Calculations on InGa₃O₆ in R3̄ (50% unlike-species pairs, R3̄ ordering) with GGA-PBEsol yield a volume of 10.5 Å³ per atom.
Calculations on TiIr₄Al in F4̄3m (in the TiCo₄Al lattice) with r²SCAN+rVV10 yield a calculated band gap of 0.00 eV.
Calculations on Mg2AsI in R3m with GGA-PBEsol (remark: doubtful) yield a lattice constant c of 22.15 Å.
With GFN1-xTB (tight binding), we obtain for InGa₃N₃As in P3m1 a lowest optical phonon at the zone centre (negative if imaginary) of 43.60 cm⁻¹.
Calculations on CdHg₂Te₃ in C2 (+3% [100] uniaxial strain) with r²SCAN (remark: doubtful) yield a mean electronic relative permittivity of 10.66 and a long-wavelength refractive index (mean over directions) of 3.265.
With r²SCAN, we obtain for In₅Ga₃Te₈ in C2 (remark: doubtful: the cell may not be fully relaxed) a calculated smallest direct gap of 0.681 eV.
With CHGNet 0.3.0 (machine-learned potential), we obtain for ScAl3C3 in P63/mmc a volume of 11.7 Å³ per atom. In experiments on it, the volume is 11.68 Å³/atom (diffraction).
Calculations on TaSbO₅ in P1 (33% unlike-species pairs, P1 ordering) with GGA-PBEsol yield a volume of 13.8 Å³ per atom.
With MACE-MPA-0+D3(BJ) (machine-learned potential), we obtain for ZnCuSn₂O₆ in Cm (remark: doubtful: it relaxed to a cell whose proportions differ from the given one's by over 8%) a shear modulus (Hill average) of 31.61 GPa, a Young's modulus (Hill average) of 82.95 GPa, a Poisson's ratio (Hill average) of 0.312, a longitudinal speed of sound in a polycrystal of 4.310 km/s, a transverse speed of sound in a polycrystal of 2.253 km/s and an elastic Debye temperature of 324.8 K.
Calculations on wurtzite GaP in P63mc (+4.5% biaxial strain in the (11-20) plane) with GGA-PBEsol yield a strain normal to the (11-20) plane of -1.925 %.
Calculations on Co₄B₃ in C2/c with PET-OMat-S (machine-learned potential) yield a volume of 8.3 Å³ per atom.
With GGA-PBE, we obtain for Sn₂ZrTiO₆ in P4mm a density of 5.494 g/cm³, a mean distance to the nearest neighbour of 2.032 Å, a lattice constant a of 3.937 Å and a mean distance from the Sn site to its 4 nearest neighbours of 2.408 Å.
Calculations on Si₂GeSn in P4̄m2 ((110) biaxial strain, ε = +1%) with LDA yield an energy relative to the unstrained cell of 1.822 meV/atom and a mean in-plane stress, positive in tension of 1.245 GPa.
With r²SCAN+rVV10, we obtain for RhPtCu₆ in P6̄m2 (remark: doubtful: it includes the strain energy of another functional's geometry) an energy of formation of -0.04 eV per atom.
With HSE06@PBE, we obtain for a nanosheet of SbAsN₂ (under an in-plane biaxial strain of +1.5%) an electron affinity of 2.77 eV.
Calculations on stishovite (SiO2) in P42/mnm with GGA-PBE (remark: doubtful) yield an energy relative to the P3121 structure of 185.7 meV/atom.
With PET-OMAD-S (machine-learned potential), we obtain for ZrAl3-type Pd₃Tl in I4/mmm ((110) biaxial strain, ε = +0.5%) a volume of 16.1 Å³ per atom.
With rev-vdW-DF2, we obtain for NbSnS₄ in P3̄m1 an energy of formation of -0.80 eV per atom.
With GGA-PBE, we obtain for TiVGe₂ in R3̄m a density of states within about 0.2 eV of the Fermi level of 0.788 states/eV per atom and a mean Fermi velocity of 2.472 10⁵ m/s.
With rev-vdW-DF2, we obtain for CdZnSe₂ in P3̄m1 (in the CdZnTe₂ lattice) (remark: without LO-TO splitting) a top optical phonon of 184 cm⁻¹.
Calculations on PdNi in P6̄m2 ((101̄0) biaxial strain, ε = +2.25%) with GGA-PBEsol yield a volume of 13.1 Å³ per atom.
Calculations on SnGeSi₂O₈ in P2/m with SevenNet-0 (machine-learned potential) yield a lowest optical phonon at the zone centre (negative if imaginary) of 143.3 cm⁻¹.
With GGA-PBE, we obtain for InGaAl₂O₆ in R3 a lattice constant a of 5.069 Å, a lattice constant c of 13.49 Å, a density of 5.549 g/cm³, a mean distance to the nearest neighbour of 1.926 Å, a shortest distance from Al to its first shell of neighbours of 1.888 Å and a longest distance from Al to its first shell of neighbours of 2.011 Å.
With GGA-PBE, we obtain for TaNbP2 in P-6 an energy of formation of -0.45 eV per atom.
With GGA-PBEsol, we obtain for TaLi₂ in Cmmm a volume of 17.7 Å³ per atom.
With EAM (force field), we obtain for Fe₂Au₃Ni₃ in P4̄m2 an elastic constant C44 of 58.27 GPa, a Poisson's ratio (Hill average) of 0.376, a longitudinal speed of sound in a polycrystal of 3.699 km/s, a transverse speed of sound in a polycrystal of 1.649 km/s and an elastic Debye temperature of 233.2 K.
With SevenNet-0 (machine-learned potential), we obtain for SnGeSiO₆ in Cc (remark: without LO-TO splitting) a top optical phonon of 1042 cm⁻¹.
With GGA-PBE, we obtain for PtAuAg₂Zn₄ in Pmmm (in the PtAuCu₂Zn₄ lattice) a density of states within about 0.2 eV of the Fermi level of 0.270 states/eV per atom.
With GFN1-xTB (tight binding), we obtain for TiMoS₄ in P6̄m2 (remark: doubtful: it relaxed to a cell whose proportions differ from the given one's by over 8%) a volume of 17.6 Å³ per atom.
Calculations on TaMoPt₂ in Pmm2 with MACE-MPA-0 (machine-learned potential) yield a bulk modulus of 254 GPa.
With PBE+D4, we obtain for In₆GaAlN₈ in P3m1 (-4.5% [0001] uniaxial strain) a hole mass (harmonic mean over directions) of 0.211 m_e.
Calculations on Si₅GeN₈ in Cc (-0.8% [100] uniaxial strain) with r²SCAN yield a calculated smallest direct gap of 4.946 eV.